Simulation summary

| Crystal | Symmetry | Case | Method | Remark | Result | observed |
|---|---|---|---|---|---|---|
| gas-phase reaction Hf(CH3O)3Cp + Si(OH)(CH3)(OSiH3)2 → Hf(OSi(CH3)(OSiH3)2)(CH3O)3 + CpH | - | second reactant: a molecular model of a silanol beside a methyl; surface modeled: a low-k organosilicate | transition-state theory with Eckart tunneling on ωB97M-V//ωB97X-D3(BJ) | not checked against measurements; another of the model's groups binds in the highest saddle, which may lie too low | log10 of the rate constant in cm³ molecule⁻¹ s⁻¹ (100 °C, high-pressure limit) -21.7; log10 of the rate constant in cm³ molecule⁻¹ s⁻¹ (200 °C, high-pressure limit) -21.1; log10 of the rate constant in cm³ molecule⁻¹ s⁻¹ (300 °C, high-pressure limit) -20.6; log10 of the rate constant in cm³ molecule⁻¹ s⁻¹ (400 °C, high-pressure limit) -20.2 | - |
| OH-terminated 4H-SiC(0001) (one OH per surface Si atom) | - | reaction O-H* + Hf(NMe2)4 → O-Hf(NMe2)3* + HNMe2 (with further changes of bonds; Hf(NMe2)4 = tetrakis(dimethylamido)hafnium), 0.98 nm² cell | r2SCAN+rVV10 | not checked against measurements; includes a surface proton's move; on the hexagonally stacked one of this polytype's two terraces | reaction energy (from the separated reactants to the separated products, with the surface annealed) -3.14 eV | - |
| clean (110) surface of tungsten | - | reaction Ru(dmpd)2 → C14H21Ru* + H* (by C-H scission; Ru(dmpd)2 = bis(2,4-dimethylpentadienyl)ruthenium), 1.13 nm² cell | RPBE//r2SCAN+rVV10 | r2SCAN+rVV10 missed its lab check on barriers; crowded by its periodic images; the adsorbed molecule has a nearly broken bond | activation barrier (from the adsorbed state) 0.50 eV | - |
| gas-phase EI fragmentation pathway MoOCl + e⁻ → MoCl + O⁺ + 2e⁻ | - | - | CCSD(T)//ωB97X-D3(BJ) | not checked against measurements; a large triples correction | thermochemical threshold energy at 0 K 19.87 eV | - |
| gas-phase oxygen atom transfer reaction Co(CO)₃ + N₂O → CoO(CO)₃ + N₂ | - | - | CCSD(T)//ωB97X-D3(BJ) | the same calculation in ωB97M-V missed its lab check on activation energies; spin-contaminated; a large T1 diagnostic; its basis overbinds saddles with such heavy atoms, so the barrier is probably too low | transition-state enthalpy at 298 K (relative to the separated reactants, doublet path, step 2 of 2) 37.2 kJ/mol | - |
| reaction cyclo[CCHCHCHCHCH]* → cyclo[CCCHCHCHCH]* + H* on Si-terminated hexagonal MoSi2(10-11) | - | - | harmonic transition-state theory on RPBE//rev-vdW-DF2 | - | log10 of the forward rate constant in s⁻¹ (200 °C) 0.8; log10 of the forward rate constant in s⁻¹ (300 °C) 2.9; log10 of the forward rate constant in s⁻¹ (400 °C) 4.3; log10 of the backward rate constant in s⁻¹ (300 °C, per site at unit coverages) 5.6 | - |
| wz-GaN:Mg,Zr with 25% Mg and 25% Zr as percentages of all cation sites | - | stress-free, one quasi-random Ga24Mg12Zr12N48 cell, uniform polarization reversal through the layered hexagonal structure | LDA | not checked against measurements | switching barrier 101.8 meV per formula unit; energy of the reversed state relative to the start, with the dopants left in place -2.1 meV per formula unit; spontaneous polarization (half the charge switched along c) 106.2 μC/cm² | - |
| NiAl | Pm3̄m, cubic | Ga diffusion by exchange with a vacancy, on Al's site, paired with a vacancy of Al | PBEsol on r2SCAN geometries | the same calculation in r2SCAN missed its lab check; an upper bound | activation energy of diffusion at a fixed vacancy concentration 1.90 eV | - |
| the gas-phase dissociative ionization e⁻ + NbF3 → NbF2 + F⁺ + 2 e⁻ | - | - | ωB97M-V//ωB97X-D3(BJ) | not checked against measurements; a ground state's spin is unsure | thermochemical threshold energy at 0 K 23.15 eV | - |
| bare Cu(111) | - | C atom (bonded to H, C and N; one of 2 alike) of intact adsorbed 1,3-dimethylimidazol-2-ylidene, coverage 1.14 per nm² | r2SCAN+rVV10 | - | bond length C-H 1.08 Å; bond length C-C 1.35 Å; bond length C-N 1.37 Å; height above the adsorbate-free surface's top heavy atom 4.5 Å | - |
| C at the grain boundary of a Σ3 (110) twist bicrystal of bcc Mo | - | interstitial, 1.19 solute atoms per nm² | r2SCAN + Landauer transport | this method missed its lab check on pure metals' clean boundaries; may not be converged | specific resistance added to the clean boundary's 0.037 fΩ m²; specific resistance 0.797 fΩ m²; mean electron reflection probability 48.0 %; Landauer conductance per area 0.6021 ×10¹⁵ S/m² | - |
| gas-phase reaction between Al(C₂H₅)₃ and OH yielding Al(C₂H₄)(C₂H₅)₂ and H₂O by abstraction | - | - | r2SCAN-D4//ωB97X-D3(BJ) | the same calculation in ωB97M-V missed its lab check on activation energies; the saddle lies below the separated products | activation enthalpy at 298 K (from separated reactants, doublet path) -194.4 kJ/mol | - |
| gas-phase reaction W(tBu)Cl5 → WCl5 + tBu | - | - | a collision-limit estimate on CCSD(T)//PBE0-D3(BJ) | not checked against measurements; spin-orbit coupling is treated only roughly | log10 of an upper bound on the high-pressure rate constant in s⁻¹ (200 °C) 12.6 | - |
| decomposition of surface-bound CH₂CHCH to surface-bound CH₂CHC and hydrogen adatom on Ir(111) | - | - | r2SCAN+rVV10//rev-vdW-DF2 | the same calculation in rev-vdW-DF2 missed its lab check | activation barrier from the adsorbed reactant 0.27 eV | - |
| LiRuIn₂ | Fm3̄m, cubic | - | RPBE | - | lattice constant a 6.5845 Å | a = 6.439 Å (diffraction) |
| the aqueous cleavage of the Si-Cl bond of Si(SiH3)3-Cl (a cluster model of silicon after a halogen's etch) by water (helped by HF) | - | 3 further explicit waters, etchant at 1 mol/L, associative path | r2SCAN-D4/SMD//B3LYP-D4 | this method missed its lab check; the change with temperature is unreliable; the vibrations don't confirm a saddle | log10 of the Eyring rate per bond in s⁻¹ (80 °C, 1 mol/L of etchant) 5.6 | - |
| P21/c-phase ZrO₂ with 6.25% of cation sites Gd, 6.25% of cation sites Sc and 3.12% of O sites vacant to compensate charge | - | stress-free, one quasi-random Zr28Gd2Sc2O62 cell | HSE06 on r2SCAN+rVV10 geometries | not checked against measurements; 4f levels left out | calculated band gap (counting any defect levels) 5.26 eV | - |
| atomic H adsorbed on bare CoSi2(111), ending in a Si-Co-Si trilayer | - | coverage 0.91 per nm² | rev-vdW-DF2 | not checked against measurements | adsorption energy (negative if bound) -2.89 eV; adsorption energy (against half a free H2 molecule) -0.45 eV | - |
| distorted, bare (100) slab of cubic TaN | - | Si atom (bonded to N and 3 C; one of 2 alike) of intact adsorbed SiMe3(NHSiMe3), coverage 0.65 per nm² | r2SCAN ΔSCF on r2SCAN+rVV10 geometries | not checked against measurements; the thin slab distorts; the surface is metastable, as it has a lower form; the slab is probably too thin, so it may be 0.4 eV off; at best metastable, as a reacted form is lower; the hole is probably overscreened in this small cell | core-level Si 2p3/2 binding-energy shift (relative to Si bonded to N and 3 C in gaseous SiMe3(NHSiMe3), after adding the adsorbate-free surface's work function) -0.09 eV; final-state (screening) part of the Si 2p3/2 shift (relative to Si bonded to N and 3 C in gaseous SiMe3(NHSiMe3), after adding the adsorbate-free surface's work function) -1.68 eV | - |
| the gas-phase reaction Al(CH3CH(CH2)CH3)F2 → AlF2 + CH3CH(CH2)CH3 | - | - | RPBE//PBE0-D3(BJ) | not checked against measurements | reaction enthalpy at 298 K 286.3 kJ/mol | - |
| La_Hf substitution in the Ti₃AlC(001)/amorphous HfO₂/Ti₃AlC(001) sandwich | - | 9.3 Å from the electrode's outer plane at interface 1, in the amorphous HfO2, at a site bonded to 7 O, 7.2×10¹³ per cm² | HSE06 | one site in one model; includes a wider rearrangement of the stack; run without spin; a hybrid's energy for a metal is a doubtful reference; not checked against measurements | formation energy at the electrode's Fermi level (against double hcp La and hcp Hf) 1.12 eV | - |
| amorphous SiO2 with 4.1 OH per nm² | - | tricarbonyl(trimethylenemethane)ruthenium adsorbed on a full inhibitor layer of benzotriazole (bound by benzotriazole + OH* → C6H4N3* + H2O; 2.1 per nm²), less one molecule per cell,, 1.45 nm² cell, gas at 10 Pa | transition-state theory on optB88-vdW//r2SCAN+rVV10 | not checked against measurements; one patch of a glass that a learned potential made; the reference layer relaxed to a lower form; the slab has a lower form; with estimated vibrations | log10 of the equilibrium fractional coverage by the intact molecule, ignoring reactions (250 °C) -5.4 | - |
| gas-phase reaction Si(NMe2)(OMe)3 → Si(NMe2)(OMe)2 + OMe | - | - | ωB97M(2)//PBE0-D3(BJ) | not checked against measurements | bond dissociation enthalpy at 298 K 512.8 kJ/mol | - |
| zinc interstitial in hydrogenated silicon nitride glass (SiN:H), 20 at.% hydrogen | - | Fermi level at mid-gap | HSE06 on r2SCAN geometries | not checked against measurements; the glass is a bond-switching model; no lower charge was tried; the guest binds to a flaw of the glass in some cells | most stable charge state 0.00 e | - |
| GaAs | - | F dopant on an As site (F_As), charge +1, spin 1/2, about Cs symmetry, nucleus: As with 4 Ga at 2.45 to 2.48 Å, 2.48 Å from the atom with the most spin | HSE06 | this charge is never the stable one | quadrupole coupling eQVzz/h of ⁷⁵As 17.6 MHz; field-gradient asymmetry η 0.60; net spin on the atom (in its Voronoi cell) 0.040 electrons; net s spin on the atom (in its PAW sphere) 0.003 electrons; net p spin on the atom (in its PAW sphere) 0.014 electrons; net d spin on the atom (in its PAW sphere) 0.002 electrons | - |
| an adatom of Fe on free-standing monolayer 2H-WSe2 | - | - | HSE06 | a hybrid suits the metal reservoir poorly; not checked against measurements | formation energy when neutral (from bcc Fe) 3.00 eV | - |
| β-Si₃N₄(0001) surface with 6.0 NH₂/nm² and 6.0 NH/nm² | - | reaction N-Ti(NMe2)3* + NH3 → N-Ti(NH2)(NMe2)2* + HNMe2 (co-reactant's ligand exchange; following N-H* + Ti(NMe2)4 → N-Ti(NMe2)3* + HNMe2; the grafted Ti is bonded to one NH of the surface), 1.50 nm² cell | ωB97M-V//r2SCAN+rVV10 with a CCSD(T) cluster correction | r2SCAN+rVV10 missed its lab check on barriers | activation barrier (from the adsorbed state) 0.98 eV; transition-state energy (relative to the separated reactants) 0.59 eV; reverse barrier (from the adsorbed products) 0.33 eV | - |
| monoclinic ZrO₂ | - | C dopant on an O site paired with a C dopant on an O site (C_O–C_O), charge -2, at a 4-fold site of O and a 3-fold site of O, C1 symmetry, atom: the other of the defect's two C, with 1 C, 4 Zr and 1 O as neighbours | r2SCAN | - | single-atom (Einstein) wavenumber (stiffest axis, with all other atoms held) 814 cm-1; single-atom (Einstein) wavenumber (middle axis, with all other atoms held) 721 cm-1; single-atom (Einstein) wavenumber (softest axis, with all other atoms held) 417 cm-1 | - |
| second transition state in the aqueous cleavage of the Si-Si bond of SiH3-SiH3 (a cluster model of silicon) by water | - | 3 further explicit waters, in pure water, direct path with no adduct; at this point: 2 H transfers | B3LYP-D4/C-PCM | - | Si-Si distance (bond to the leaving group) 4.169 Å; magnitude of the imaginary frequency 307 cm-1 | - |
| uncovered TiN(100) vs. amorphous Si₃N₄ functionalized with NH₂ at 4.3/nm² and NH at 4.3/nm² | - | initial uptake of tricarbonyl(trimethylenemethane)ruthenium after the inhibitor HCOOH (100 Pa; a layer with a one-molecule gap in each cell wherever it stays), precursor at 10 Pa | transition-state theory on optB88-vdW//r2SCAN+rVV10 (no better than guessing on published processes) | r2SCAN+rVV10 missed its lab check on sticking probabilities; first steps on ideal surfaces, not a film's selectivity; one patch of a glass that a learned potential made; the limits are for a further step that takes 1 s or no time; the slab has a lower form; this approach missed its lab check on selectivity; uptake on Si3N4 may be too low; uptake on TiN(100) may be too low | lower limit of log10 of the uptake rate on TiN(100) over that on Si3N4 (150 °C) -4.3; lower limit of log10 of the uptake rate on TiN(100) over that on Si3N4 (250 °C) -3.7; lower limit of log10 of the uptake rate on TiN(100) over that on Si3N4 (350 °C) -3.4; upper limit of log10 of the uptake rate on TiN(100) over that on Si3N4 (150 °C) 3.6; upper limit of log10 of the uptake rate on TiN(100) over that on Si3N4 (250 °C) 2.5; upper limit of log10 of the uptake rate on TiN(100) over that on Si3N4 (350 °C) 1.8 | - |
| Ir(CH3NC(CH2)NCH3) adsorbed on Si-terminated IrSi(011) (axes b < a < c) | - | - | rev-vdW-DF2 | this method missed its lab check | formation energy (against Ir(s), CH4(g), NH3(g) and H2(g)) 3.90 eV | - |
| Ga vacancy near the interface of Al2O3 on GaN(0001) | - | 6.1 Å into the GaN from interface 1, the Ga face, (0001), of GaN against Al2O3, at a site bonded to 4 N | HSE06 | one site in one model; this method missed its lab check | effective correlation energy U (charge -1) 0.41 eV | - |